DFT results

PBEsol run on TiAu2Zn [P4/mmm] finished: enthalpy of formation = -0.4 eV per atom
HSE06+D3(BJ) run on Ag2S3 [R-3m], under 7.5 GPa pressure finished: DOS within ~0.2 eV of EF = 0.260 states/eV per atom
HSE06 run on Mg2Cd5STe6 [Cm], uniaxially strained by +1% along [010] finished: calculated smallest direct gap = 1.798 eV
r²SCAN+rVV10 run on Ag2Sb2MnSe6 [C2/c] (remark: doubtful: it includes the strain energy of another functional's geometry) finished: enthalpy of formation = -0.3 eV per atom
LAK run on Cr3Sn [Pm-3n] finished: DOS within ~0.2 eV of EF = 0.944 states/eV per atom
HSE06 run on kyanite (Al2SiO5) finished: calculated energy band gap = 7.7 eV [experiment: band gap = 9.4 eV (kyanite, 300 K, normal-incidence specular reflectance)]
HSE06+D3 run on C15H10O2 [P-1], under 1.5 GPa pressure finished: lattice parameter a = 3.657 Å, lattice parameter b = 9.133 Å, c lattice constant = 14.46 Å, ρ_calc = 1.576 g/cc, mean nearest-neighbour distance = 1.146 Å, shortest C–neighbor distance in the first coordination shell = 1.077 Å [experiment: C15H10O2 (P-1): a = 3.89, b = 9.384, c = 14.852 Å (single crystal, 296 K, single-crystal X-ray diffraction, on the paper's own axes)]
PBEsol run on Al4CN2Se [I-42m] finished: CBM effective mass = 0.20 m_0